When a 2D form of Sb2S3 is calculated with PBE+D4, the electron effective mass is 0.20 m_0.

We ran LDA on tetragonal La2MoSbSe2 (space group #115) (P = 1 GPa) and found that its average volume per atom is 24.8 Å³/atom.

When face-centered cubic Ru is calculated with revPBE+SOC, the DOS near E_F (about ±0.2 eV) is 1.059 states/eV per atom and the mean carrier speed at the Fermi energy is 6.867 10⁵ m/s.

We ran RPBE on hexagonal MoP (space group #187) and found that its average volume per atom is 14.8 Å³/atom. In the lab, MoP (P-6m2) shows a volume of 14.35 Å³/atom (diffraction).

We ran PBE+D3(BJ) on monoclinic ordered SnS1.25Se0.75 (space group #8) and found that its lattice constant a is 24.55 Å, its lattice parameter b is 3.733 Å, its c lattice constant is 6.452 Å, its density ρ is 5.067 g/cm3, its nearest-neighbor distance averaged over all atoms is 2.621 Å and its lattice parameter β (conventional cell) is 104.9 deg.

We ran optB88-vdW on orthorhombic ordered Ni2Hf0.5Zr0.5Si2 (space group #65) and found that its E_form is -0.72 eV/atom.

When hexagonal Co2Si (space group #194) is calculated with PBE, the average volume per atom is 10.7 Å³/atom. Experiment gives Co2Si (Pnma) a volume of 10.89 Å³/atom (diffraction).

When LaAgZn (space group P-6m2) (-1% uniaxial strain along [11-20]) is calculated with PBE, the c lattice constant is 3.701 Å, the density ρ is 7.231 g/cm3, the nearest-neighbor distance averaged over all atoms is 2.912 Å, the d_min(La–first shell) is 3.290 Å, the maximum first-shell bond length around lanthanum is 3.701 Å and the mean lateral strain ε_lat is 0.446 %.

We ran SevenNet-0+D3(BJ) (machine-learned potential) on tetragonal ordered Sr0.5Ca0.5HfO3 (space group #123) and found that its C44 is 62.27 GPa, its Poisson's ratio ν_H in the Hill approximation is 0.277, its longitudinal wave speed c_L in a polycrystal is 6.421 km/s, its aggregate shear-wave velocity V_S is 3.566 km/s and its θ_D from elastic constants is 492.9 K.

When AuAg3In (space group R3m) is calculated with SevenNet-l3i5 (machine-learned potential), the C44 is 7.74 GPa, the Poisson's ratio ν_H in the Hill approximation is 0.452, the longitudinal wave speed c_L in a polycrystal is 2.821 km/s, the aggregate shear-wave velocity V_S is 0.834 km/s and the θ_D from elastic constants is 105.6 K.

We ran SevenNet-l3i5 (machine-learned potential) on rhombohedral Pd3In2PCl (space group #160) and found that its E_form is -0.49 eV/atom.

We ran LDA on In7AlP6As2 (space group Pm) and found that its average volume per atom is 24.7 Å³/atom.

We ran optB88-vdW on trigonal ZrSSe (space group #156) and found that its calculated minimum direct energy gap is 1.229 eV.

When Co3Ni2Si10 (space group Immm) is calculated with PBEsol, the average volume per atom is 12.6 Å³/atom.

We ran RPBE on trigonal TaSi5C6 (space group #156) ((0001) biaxial strain, ε = +3%) and found that its calculated VBM–CBM gap is 0.00 eV.

We ran r2SCAN+D4 on TeBr2 (space group P42/mnm) (at 4 GPa) and found that its calculated minimum direct energy gap is 1.020 eV.

We ran GFN1-xTB (tight binding) on orthorhombic ordered PbS0.25Se0.25Te0.5 (space group #25) ((010) in-plane biaxial strain of +1.6%, no out-of-plane cell relaxation) and found that its strain energy per atom is 9.358 meV/atom and its half-trace of the in-plane stress tensor (compression negative) is 3.147 GPa.

When beta-GaS (space group P63/mmc) is calculated with PET-OMat-S+D3(BJ) (machine-learned potential), the average volume per atom is 21.5 Å³/atom. Experiment gives it a volume of 21.57 Å³/atom (diffraction).

We ran LDA on MnNiS2 (space group R-3m) and found that its near-E_F spin polarization is -11.65 % and its maximum local spin moment is 3.139 μ_B.

We ran MACE-MPA-0 (machine-learned potential) on hexagonal K2CuNbO4 (space group #187) (remark: without LO-TO splitting) and found that its highest Γ-point phonon frequency is 795 1/cm.

We ran PET-OMat-S (machine-learned potential) on cubic TlCdLaMoO6 (space group #216) and found that its average volume per atom is 14.4 Å³/atom.

When rhombohedral GaAlO3 (space group #161) is calculated with revPBE+D3 (remark: without LO-TO splitting), the highest Γ-point phonon frequency is 713 1/cm.

When tetragonal ordered Hf0.5Zr0.25Ti0.25O2 (space group #111) (+1.5% [100] uniaxial strain) is calculated with r2SCAN, the calculated VBM–CBM gap is 3.83 eV.

When AuGaSeTe (space group R3m) (+1% biaxial strain in the (0001) plane) is calculated with PBEsol, the DOS near E_F (about ±0.2 eV) is 0.188 states/eV per atom, the mean carrier speed at the Fermi energy is 3.815 10⁵ m/s, the strain energy per atom is 2.073 meV/atom and the half-trace of the in-plane stress tensor (compression negative) is 1.259 GPa.

When hexagonal Y4As2S3 (space group #187) is calculated with PET-MAD-S 1.6+D3(BJ) (machine-learned potential), the frequency of the lowest Γ-point optical mode (negative values denote imaginary frequencies) is 27.59 1/cm.

When tetragonal ordered SrHf0.5Ti0.5O3 (space group #123) is calculated with AM05, the average volume per atom is 12.9 Å³/atom.

When hexagonal ordered Sn0.5Si0.5C (space group #186) (+1.5% [11-20] uniaxial strain) is calculated with HSE06@PBE, the calculated VBM–CBM gap is 2.29 eV.

We ran PBEsol on orthorhombic Pt2Si (space group #62) and found that its density ρ is 16.01 g/cm3, its nearest-neighbor distance averaged over all atoms is 2.362 Å, its lattice constant a is 6.426 Å, its lattice parameter b is 3.643 Å, its c lattice constant is 7.415 Å and its average Pt-site bond length (13 nearest neighbors) is 2.843 Å. In the lab, Pt2Si (I4/mmm) shows a density of 16.268 g/cm³ (X-ray).

We ran PBEsol on trigonal ordered In0.5Ga0.5CuO2 (space group #164) and found that its electron effective mass is 0.46 m_0.

When trigonal ordered Ge0.5Si0.5O2 (space group #150) (P = 9 GPa) is calculated with SCAN, the calculated minimum direct energy gap is 4.920 eV.

We ran PBE on K2BiNbO6 (space group Fm-3m) (at 2 GPa) (remark: doubtful) and found that its reciprocal of the direction-averaged inverse hole effective mass is 1.491 m_0.

When rhombohedral Tl3AsS3 (space group #160) ((11-20) in-plane biaxial strain of +2%, no out-of-plane cell relaxation) is calculated with GW (G0W0@PBE), the calculated VBM–CBM gap is 1.54 eV.